{"compound": "Nb2Se2S", "space_group": "P21/m", "method": "r²SCAN", "remark": "the magnetic order is undecided", "largest atomic moment [μB]": 0.09, "magnetisation [T]": 0.01, "size of the spin polarisation at Fermi level [%]": 6, "lead of parallel spins over the best other order [meV per magnetic atom]": 2}
{"compound": "chalcopyrite AgGaS2", "space_group": "I-42d", "method": "r2SCAN+rVV10", "lattice thermal conductivity along a at 300 K by the Boltzmann equation in r2SCAN [W/(m K)]": 0.97, "lattice thermal conductivity along b at 300 K by the Boltzmann equation in r2SCAN [W/(m K)]": 0.97, "lattice thermal conductivity along c at 300 K by the Boltzmann equation in r2SCAN [W/(m K)]": 0.85, "free path beyond which half of the heat is carried at 300 K by the Boltzmann equation in r2SCAN [nm]": 5.9, "mean lattice thermal conductivity with one isotope of each element at 300 K by the Boltzmann equation in r2SCAN [W/(m K)]": 0.93, "share of the heat-carrying phonons' scattering that is by four-phonon collisions at 300 K by the Boltzmann equation in r2SCAN [%]": 34.0, "expt.": "thermal conductivity = 1.5 W/(m K) (in the basal plane, 300 K), thermal conductivity = 1.4 W/(m K) (along c, 293 K)"}
{"compound": "Ru6Al5As", "space_group": "Immm", "method": "r²SCAN", "volume [Å³ per atom]": 13.3}
{"compound": "CdP2", "space_group": "Pna21", "method": "r2SCAN with independent particles and HSE06's gap", "spread of the onset of absorption between polarisations [eV]": 0.03, "electronic permittivity by independent particles": 8.33, "expt.": "CdP2 (tetragonal): electronic permittivity = 7.7 (single crystal, along c, 300 K, infrared reflectivity oscillator fit)"}
{"compound": "Sn2Co3Ti2", "space_group": "P-4m2", "method": "r²SCAN", "calculated band gap [eV]": 0.00}
{"compound": "GaZnPt2", "space_group": "P4/mmm", "system": "(212) slab", "method": "r2SCAN+rVV10", "work function [eV]": 4.86}
{"compound": "K2NiF4-type TiSr2O4", "method": "r2SCAN+rVV10", "density [g/cm³]": 5.06, "energy above competing phases [meV/atom]": -10, "cohesive energy [eV/atom]": 6.29, "expt.": "density = 4.7 g/cm³"}
{"compound": "Zr4CN", "space_group": "I41md", "method": "phonons alone in r2SCAN, at 300 K", "mean free path of electrons at 300 K in r2SCAN, with any correction for spin-orbit coupling [nm]": 4.2, "phonon-limited resistivity at 300 K [μΩ cm]": 42.62}
{"compound": "Co4Mn3Si", "space_group": "R-3m", "method": "r2SCAN, from the optical spectrum", "plasma energy of the free electrons [eV]": 2.84}
{"compound": "B2 IrSc", "method": "r²SCAN", "resistivity at 300 K [μΩ cm]": 3.2}
{"compound": "Sn4TeS3", "space_group": "Pm", "method": "r2SCAN+rVV10", "lattice thermal conductivity in its best direction at 300 K by the Boltzmann equation in r2SCAN [W/(m K)]": 2.29}
{"compound": "PbBa3Cl4F4", "space_group": "P4mm", "method": "rev-vdW-DF2", "density [g/cm³]": 5.16, "energy above competing phases [meV/atom]": 5}
{"compound": "Ir3ZrMg2", "space_group": "Cmmm", "method": "r²SCAN", "density [g/cm³]": 12.59, "energy above competing phases [meV/atom]": -2, "cohesive energy [eV/atom]": 5.78, "states at Fermi level [per eV per atom]": 0.25}
{"compound": "orthorhombic PtSi", "space_group": "Pnma", "system": "(011) surface", "method": "r²SCAN", "work function [eV]": 4.97, "expt.": "PtSi (Pnma): work function = 5.4 eV (300 K)"}
{"compound": "Al2V3C", "space_group": "P4132", "method": "r²SCAN", "formation energy [eV per atom]": -0.47}
{"compound": "MgRh2Sn", "space_group": "Fm-3m", "method": "r²SCAN", "net magnetic moment [μB per atom]": 0.00}